DFT results

LAK predicts that LuAlO3 (R3c) has a me* of 0.41 m₀.
rev-vdW-DF2 predicts that β-SnF2 (P212121) (+1% uniaxial strain along [100]) has a ΔE vs. the undeformed cell of -0.106 meV per atom and a stress along the uniaxial loading direction (positive for tension) of 0.102 GPa.
DFT (PBEsol) gives HfZr3O8 (Pmmm) (at the lattice parameters of HfTi3O8) a hole effective mass mh* harmonically averaged over directions of 1.805 m₀.
r2SCAN meta-GGA gives Ge3Hf3N8 (P-6) a hole effective mass mh* harmonically averaged over directions of 1.374 m₀.
DFT (PBE) gives Be2Zn2S3Se (P3m1) a cell parameter a of 3.698 Å, a unit cell dimension c of 12.23 Å, a density ρ of 3.715 g/cm³ and an average nearest-neighbour interatomic distance of 2.208 Å.
Experiment gives Mo3TlTe3 (P63/m) a = 9.44, c = 4.59 Å. DFT (PBEsol) predicts that Mo3TlTe3 (P63/m) has a cell parameter a of 9.422 Å, a unit cell dimension c of 4.562 Å, a density ρ of 8.285 g/cm³, an average nearest-neighbour interatomic distance of 2.835 Å, a min. Te–1NN distance of 2.804 Å and a distance from tellurium to the furthest atom in its first coordination sphere of 2.854 Å.
rSCAN predicts that SbTiO3 (P4mm) has an electronic density of states near the Fermi level (within about 0.2 eV) of 0.217 states/eV per atom, a spin polarization P close to the Fermi level of 78.68 % and a maximum local spin moment of 0.735 μ_B.
PBE+D4 gives w-BN (under biaxial strain of +2.4% in the (0001) plane) a ΔE vs. the undeformed cell of 21.30 meV per atom and an average in-plane stress (tensile positive) of 23.31 GPa.
MACE-MPA-0 (machine-learned potential) gives Na2La2Sb2O (Imm2) a GH of 25.01 GPa and a modulus of elasticity (Hill average) of 63.96 GPa.
DFT (PBE) gives Pb4SSeTe2 (Pm) (remark: doubtful: it includes the strain energy of another functional's geometry) a formation energy per atom of -0.41 eV atom⁻¹.
Experimentally, unstrained SiO2 (P3221) has a volume of 13.03 Å³/atom (diffraction). non-SCC DFTB (tight binding) gives alpha-quartz SiO2 (under uniaxial strain of -1.2% in the [0001] direction) a volume of 12.2 Å³/atom.
DFT (PBEsol) gives Cr2NbMoN4 (P3m1) (under biaxial strain of +0.5% in the (0001) plane) a volume of 9.1 Å³/atom.
DFT (PBE) gives Pb2SnSe3 (P-3m1) a GH of 28.00 GPa, a modulus of elasticity (Hill average) of 70.11 GPa, a stiffness matrix element C11 of 82.34 GPa, a stiffness matrix element C12 of 23.38 GPa, a stiffness matrix element C13 of 35.28 GPa and a stiffness matrix element C33 of 70.96 GPa.
RPBE gives YAlN2 (C2) a hole effective mass mh* harmonically averaged over directions of 0.482 m₀.
PBE0 predicts that Cu3TaSe2S2 (Cmm2) (under biaxial strain of +2% in the (001) plane) has a computed smallest direct gap of 3.845 eV.
In the lab, LaNiO3 (R-3c) shows a band gap of 0 eV (a metal, no gap). rSCAN predicts that rhombohedral perovskite LaNiO3 has a computed bandgap of 0.00 eV.
DFT-LDA predicts that In2BSb3 (I-4m2) has a B0 of 58 GPa.
DFT (PBE) predicts that Ni2PCl (P3m1) has an electronic density of states near the Fermi level (within about 0.2 eV) of 0.925 states/eV per atom, a mean magnitude of the group velocity on the Fermi surface of 1.394 10⁵ m/s, a spin polarization P close to the Fermi level of -49.48 % and a maximum local spin moment of 0.507 μ_B.
vdW-DF-cx gives ScAlTe2H2 (Pmm2) (at 4 GPa) a computed bandgap of 0.00 eV.
In experiments on Zn0.6Mg0.4O (alloy, wurtzite, P63mc), the optical gap is 4.35 eV (film, 298 K, direct-gap plot, excitonic edge, barrier layer, optical transmittance). DFT-LDA predicts that Mg2Zn3O5 (R3m) has a computed bandgap of 1.46 eV.
Experimentally, WSSe (R3m) has an optical gap of 1.84 eV (film, 1 layer, photoluminescence band centre). PBE0@PBE predicts that WSSe (R3m) has a computed bandgap of 1.91 eV.
rev-vdW-DF2 predicts that W3MoS2Te6 (Pm) has an electronic density of states near the Fermi level (within about 0.4 eV) of 0.312 states/eV per atom.
DFT (PBE) gives YScN2 (P4/mmm) a formation energy per atom of -1.75 eV atom⁻¹.
PET-MAD-S 1.6 (machine-learned potential) gives δ-NbNi3 (under biaxial strain of -3% in the (001) plane) a ΔE vs. the undeformed cell of 25.44 meV per atom and an average in-plane stress (tensile positive) of -11.74 GPa.
Experimentally, Se (P3221) has a volume of 26.10 Å³/atom (diffraction). PBE+D3(BJ) gives trigonal Se a volume of 24.2 Å³/atom.
r2SCAN meta-GGA predicts that BaPbTi2O6 (Pmm2) (+2% uniaxial strain along [001], other dimensions held) (remark: doubtful) has a hole effective mass mh* harmonically averaged over directions of 0.928 m₀.
rev-vdW-DF2 gives Ga2ScB3P6 (P3m1) a formation energy per atom of -0.04 eV atom⁻¹.
DFT (PBEsol) gives In2PAs (I-42d) a B0 of 61 GPa.
TPSS gives Hg5SeTe4 (Imm2) (remark: doubtful: it includes the strain energy of another functional's geometry) a formation energy per atom of -0.13 eV atom⁻¹.
Experiment gives LaLuO3 (Pnma) an optical gap of 5.6 eV (at an unstated temperature, on a single crystal). GW (G0W0@PBE) gives LaLuO3 (P3m1) (remark: doubtful: the result may have an error that comes from the set-up or the analysis) a computed bandgap of 4.71 eV.
As measured, TiO2 (P21/c) has a volume of 8.68 Å³/atom (diffraction). revPBE predicts that baddeleyite TiO2 has a volume of 10.2 Å³/atom.
HSE06@PBE predicts that LiAuS2 (P1) has a computed bandgap of 0.89 eV.